Lu2NbO5(OH) in P2_1/c by r2SCAN meta-GGA → volume per atom 11.5 Å³ per atom
KPd4P2 in Cmmm by r²SCAN+rVV10 → volume per atom 18.6 Å³ per atom
CsTl4I5 in Cmmm by r²SCAN+rVV10 → volume per atom 40.3 Å³ per atom
GdYF6 in P2_1/m by r2SCAN meta-GGA → volume per atom 12.3 Å³ per atom
Sr4Sb3 in I-43d by r2SCAN meta-GGA → volume per atom 35.7 Å³ per atom
Cs3KSn4 in Cmcm by r2SCAN meta-GGA → volume per atom 51.5 Å³ per atom
HfNBr in Pmmn by HSE06 hybrid DFT → volume per atom 23.4 Å³ per atom; vs experimental value: volume = 21.12 Å³/atom (diffraction)
KTcO(PO4) in C2/c by r2SCAN meta-GGA → volume per atom 12.5 Å³ per atom
HfPtSi in P4/nmm by r2SCAN meta-GGA → volume per atom 16.5 Å³ per atom; vs experimental value: HfPtSi (Pnma): volume = 15.91 Å³/atom (diffraction)
B11 TiAg in P4/nmm by r2SCAN meta-GGA → volume per atom 17.1 Å³ per atom; vs experimental value: TiAg (P4/mmm): volume = 17.17 Å³/atom (diffraction)
RuP3 in P-1 by r²SCAN+rVV10 → volume per atom 15.2 Å³ per atom
RbCaF3 in Pm-3m by r2SCAN meta-GGA → volume per atom 17.6 Å³ per atom; vs experimental value: volume = 17.56 Å³/atom (diffraction)
RbKSrBr4 in Imma by r2SCAN meta-GGA → volume per atom 44.3 Å³ per atom
Li3Hg in P4122 by r2SCAN meta-GGA → volume per atom 17.7 Å³ per atom; vs experimental value: Li3Hg (Fm-3m): volume = 17.65 Å³/atom (diffraction)
CaRh3B2 in P6/mmm by r2SCAN meta-GGA → volume per atom 13.0 Å³ per atom; vs experimental value: volume = 12.98 Å³/atom (diffraction)
NaBiO2 in P2_1/c by r2SCAN meta-GGA → volume per atom 19.4 Å³ per atom; vs experimental value: NaBiO2 (C2/c): volume = 15.60 Å³/atom (diffraction)
La5Pb3Br in P6_3/mcm by DFT (PBE) → volume per atom 32.7 Å³ per atom
Tl2Ag5O6 in P-31m by r2SCAN meta-GGA → volume per atom 15.0 Å³ per atom
CaTa2B6 in P6/mmm by DFT (PBE) → volume per atom 9.7 Å³ per atom
SrCdSbH in P6_3mc by r2SCAN meta-GGA → volume per atom 24.7 Å³ per atom
HfPdGa in Pnma by r2SCAN meta-GGA → volume per atom 17.1 Å³ per atom; vs experimental value: HfPdGa (P-62c): volume = 16.99 Å³/atom (293 K, diffraction)
NiTcO3 in Pnna by r²SCAN+U → volume per atom 10.8 Å³ per atom
Ba2Mn4As2Se3 in I-4m2 by r²SCAN+rVV10 → volume per atom 25.0 Å³ per atom
Sr2Ir3Ga in P63/mmc by r2SCAN meta-GGA → volume per atom 19.2 Å³ per atom